Calculated properties

[r²SCAN] wurtzite BeO (P63mc): optical dielectric constant = 2.95; vs measured: electronic permittivity 3 (wurtzite)
[OFR2] 3C-silicon carbide: elastic constant C33 = 389 GPa, elastic constant C44 = 243 GPa, elastic constant C66 = 243 GPa; vs measured: C44 256 GPa (cubic)
[GGA-PBEsol] hexagonal Na3Sb (P63/mmc): E_form = -0.4 eV atom⁻¹; vs measured: formation enthalpy -219.5 kJ/mol (298 K)
[MS2] jeppeite (potassium hexatitanate): E_form = -3.1 eV atom⁻¹
[optB86b-vdW] Mn7SiO12 (I41/acd): E_form = -2.0 eV atom⁻¹; vs measured: formation enthalpy -4260 kJ/mol (braunite, 298.15 K)
[vdW-DF2] rhombohedral BiFeO3 (R3c): elastic constant C33 = 112 GPa, elastic constant C44 = 21.6 GPa, elastic constant C66 = 40.2 GPa; vs measured: C44 40 GPa (by acoustic pump-probe spectroscopy, on a single crystal)
[r2SCAN0] wakefieldite (yttrium orthovanadate): unit-cell parameter a = 7.088 angstrom, c lattice constant = 6.253 angstrom; vs measured: a = 7.123, c = 6.292 Å (zircon type)
[vdW-DF-cx] Co3Al2Si3O12 (Ia-3d): E_form = -2.2 eV atom⁻¹